Calculated properties

Within HSE06 hybrid DFT, CuAu-I ordered In0.5Ga0.5As is found to have a calculated band gap of 0.7 eV. In the lab, In0.5Ga0.5As (alloy, F-43m) shows a band gap of 0.72 eV (polycrystal, 300 K, direct, n = 5e16 to 2.5e18 cm-3, photoconductivity).
Within vdW-DF-C09, orthorhombic TiIr2 in Cmmm is found to have a calculated band gap of 0.0 eV.
Within DFT-LDA, cubic silicon nitride (+4.5% uniaxial strain along [111], other dimensions held) is found to have a calculated band gap of 2.8 eV. In experiments on unstrained Si3N4 (cubic spinel, Fd-3m), the band gap is 4.8 eV (powder, soft X-ray absorption and emission spectroscopy).
KCsLi2S2 in P4mm was studied in DD-RSH-CAM, where its calculated band gap equals 4.4 eV.
Cd3In2GaP3Se3 in Cm was studied in HSE06 hybrid DFT, where its calculated band gap equals 1.4 eV.
Within r2SCAN meta-GGA, AuInSe4 in C2/m is found to have a calculated band gap of 0.0 eV.
Within HSE06 hybrid DFT, NaRhSe2 in R-3m is found to have a calculated band gap of 1.6 eV.
tetragonal CoCuAl in I4mm (-2.4% uniaxial strain along [110]) was studied in HSE06 hybrid DFT, where its calculated band gap equals 0.0 eV.
Within RS-DDH+SOC, Rb2BiSbO4 in C2 (+3% uniaxial strain along [100], other dimensions held) is found to have a calculated band gap of 3.8 eV.
Within HSE06 hybrid DFT, tetragonal ordered In0.2Ga0.8As in I-4 is found to have a calculated band gap of 1.1 eV. Experiment gives In0.2Ga0.8As (alloy, F-43m) a band gap of 1.13 eV (film, 300 K, direct; epitaxial single crystal on (100) GaAs, n = 1e17-1e18 cm-3, electroreflectance).
monoclinic Cu2GeSTeSe in P21 was studied in DFT-LDA (remark: doubtful: the gap is so narrow that the bands may be crossed or inverted), where its calculated band gap equals 0.1 eV.
monoclinic copper(III) fluoride (CuF3) in C2/m was studied in rVV10, where its calculated band gap equals 0.7 eV.
TiIr6Rh in Fm-3m was studied in HSE06 hybrid DFT, where its calculated band gap equals 0.0 eV.
Within HSE06 hybrid DFT, monoclinic La6Sb2BiAs3 in C2 is found to have a calculated band gap of 0.0 eV.
Within HSE06 hybrid DFT, orthorhombic Pd2LiCd5 in Cmmm (remark: doubtful: it relaxed to a cell whose proportions differ from the given one's by over 8%) is found to have a calculated band gap of 0.0 eV.
Within r2SCAN meta-GGA, cubic Hf3SnO8 in P-43m (on the lattice of Hf3GeO8) is found to have a calculated band gap of 4.9 eV.
tetragonal ordered Ga0.4Al0.6N in I4/mmm was studied in HSE06 hybrid DFT, where its calculated band gap equals 3.4 eV. Measurements on Ga0.4Al0.6N (alloy, wurtzite, P63mc) find a band gap of 4.72 eV (film, 295 K, optical transmission).
monoclinic Mg2La2CuAgP4 in Cm was studied in r2SCAN meta-GGA, where its calculated band gap equals 0.8 eV.
rhombohedral La2Co3Ge in R-3m was studied in HSE06 hybrid DFT, where its calculated band gap equals 0.0 eV.
Within r2SCAN meta-GGA, chalcopyrite magnesium silicon arsenide (-1% biaxial strain in the (110) plane) is found to have a calculated band gap of 1.5 eV. When unstrained MgSiAs2 (I-42d) is measured, the band gap is 1.83 eV.
Within HSE06 hybrid DFT, orthorhombic MgYNO in Pmc21 is found to have a calculated band gap of 2.6 eV.
Within HSE06 hybrid DFT, orthorhombic Pt3HgO6 in Cmmm is found to have a calculated band gap of 1.1 eV.
antiperovskite Mn3PtN in Pm-3m was studied in HSE06 hybrid DFT (remark: not the ground state), where its calculated band gap equals 0.0 eV.
cubic CaMgZnAl in F-43m (at 3 GPa) was studied in HSE06 hybrid DFT, where its calculated band gap equals 0.0 eV.